* TaNb$_{2}$VO$_{10}$ [P$\bar{4}$, tetragonal]: DFT (PBE) (remark: doubtful) m$_{h}$* (harmonic average over directions) 1.725 m₀
* AuCoSn8 [C222]: DFT (PBEsol) volume per atom 23.1 Å³ per atom
* In$_{3}$N$_{2}$P [P3m1, trigonal]: DFT (PBEsol) DOS within ~0.4 eV of E$_{F}$ 0.100 states/eV per atom
* A15 Nb$_{3}$Ga [Pm$\bar{3}$n, cubic]: DFT (PBEsol) heat of formation -0.21 eV per atom
* Pb2HfZrO6 [P4/mmm], on the lattice of Pb2HfTiO6: DFT (PBEsol) calculated direct band gap 2.294 eV
* rock-salt AgF [Fm-3m], +1.5% biaxial strain in the (001) plane: PET-MAD-S 1.6 (machine-learned potential) volume per atom 15.1 Å³ per atom [measured: unstrained AgF (Fm-3m): volume = 14.89 Å³/atom (diffraction)]
* NbTe$_{2}$, two-dimensional structure: CHGNet 0.3.0 (machine-learned potential) (remark: without LO-TO splitting) highest Γ-point phonon frequency 186 cm^-1
* ordered Mg$_{0.5}$Cd$_{0.5}$S [R$\bar{3}$m, rhombohedral], (0001)-plane biaxial strain: +1.5%: PBE0@PBE calculated E$_{gap}$ 2.95 eV
* Pb3Ge13 [P3m1], at 1 GPa: DFT (PBE) DOS within ~0.4 eV of E$_{F}$ 0.176 states/eV per atom
* ordered Ge$_{0.25}$Si$_{0.75}$O$_{2}$ [P2/m, monoclinic], -1.6% axial strain in the [100] direction: DFT (PBE) calculated E$_{gap}$ 3.75 eV
* Ti$_{2}$VCu$_{3}$ [P3m1, trigonal]: r²SCAN+SOC (remark: doubtful: it includes the strain energy of another functional's geometry) heat of formation 0.19 eV per atom
* NbMoO$_{5}$ [Amm2, orthorhombic], -0.5% axial strain in the [001] direction: SevenNet-0 (machine-learned potential) volume per atom 14.2 Å³ per atom
* Cd$_{4}$Sb$_{6}$ICl [C2, monoclinic]: DFT (PBE) heat of formation -0.24 eV per atom
* Hg$_{2}$Cd [I4/mmm, tetragonal]: PBE+D4 (remark: doubtful) average Fermi velocity 10.27 10⁵ m/s
* GaAl2Sb2As [P3m1], +3% biaxial strain in the (10-10) plane: DFT (PBE) lowest Γ-point phonon frequency excluding acoustic modes (imaginary reported as negative) 45.43 cm^-1
* BaAl$_{2}$HfO$_{6}$ [I$\bar{4}$2m, tetragonal]: revTPSS volume per atom 10.7 Å³ per atom
* NaSb$_{2}$NbO$_{6}$ [P4mm, tetragonal], under an applied pressure of 4 GPa: PBE+D3(BJ) m$_{h}$* (harmonic average over directions) 1.013 m₀
* FeCo8Ni [P3m1]: PET-OMat-S (machine-learned potential) volume per atom 10.8 Å³ per atom
* BeY3PS4 [P-43m], -1.5% biaxial strain in the (001) plane: PET-MAD-S 1.6 (machine-learned potential) E$_{strained}$ − E$_{unstrained}$ 2.690 meV/atom, average in-plane stress (σ$_{xx}$ + σ$_{yy}$)/2 (tensile > 0) -1.305 GPa
* AuSb$_{2}$ [Pa$\bar{3}$, cubic]: DFT (PBE) (remark: without LO-TO splitting) highest Γ-point phonon frequency 152 cm^-1
* HfVSe$_{4}$, two-dimensional structure: DFT (PBEsol) electron work function 5.33 eV
* AlH$_{3}$ [R$\bar{3}$c, rhombohedral], +2% [0001] uniaxial strain, lateral dimensions fixed: GW (G₀W₀@PBE) calculated E$_{gap}$ 4.00 eV [measured: unstrained AlH3 (R-3c): optical gap = 3.72 eV (powder, UV-vis diffuse reflectance absorption edge)]
* FeCo$_{2}$Ni [P4/mmm, tetragonal]: EAM (force field) (remark: without LO-TO splitting) highest Γ-point phonon frequency 310 cm^-1
* HfGeSi$_{2}$S$_{8}$ [P3m1, trigonal]: DFT (r2SCAN) volume per atom 41.5 Å³ per atom
* TaMo$_{3}$C$_{4}$ [Pm$\bar{3}$m, cubic]: DFT (r2SCAN) volume per atom 10.6 Å³ per atom
* Ba$_{3}$Mn$_{2}$O$_{8}$ [R$\bar{3}$m, rhombohedral], +1% axial strain in the [0001] direction: DFT (PBEsol) electron band mass 1.64 m₀
* Hf3Ge3Si6N16 [P1]: DFT-LDA m$_{h}$* (harmonic average over directions) 2.203 m₀
* ordered Hf$_{0.5}$Zr$_{0.5}$W$_{2}$ [F$\bar{4}$3m, cubic]: vdW-DF-C09 calculated E$_{gap}$ 0.00 eV
* TiMo [Cmmm, orthorhombic], +1% [010] uniaxial strain, lateral dimensions fixed: EAM (force field) (remark: doubtful: it relaxed to a cell whose proportions differ from the given one's by over 8%) E$_{strained}$ − E$_{unstrained}$ 1.434 meV/atom, σ$_{uniaxial}$ (tensile > 0) 2.750 GPa
* cubic spinel CuCr$_{2}$O$_{4}$, biaxially strained by +1.5% in the (111) plane, cell otherwise fixed: DFT (PBE) (remark: doubtful) DOS within ~0.4 eV of E$_{F}$ 0.518 states/eV per atom, spin polarization near the Fermi level 98.56 %
* Pt: DFT (r2SCAN) volume per atom 15.3 Å³ per atom [measured: volume = 15.08 Å³/atom (diffraction)]
* Pb$_{6}$C$_{5}$Ge [P31m, trigonal]: DFT-LDA DOS within ~0.4 eV of E$_{F}$ 0.065 states/eV per atom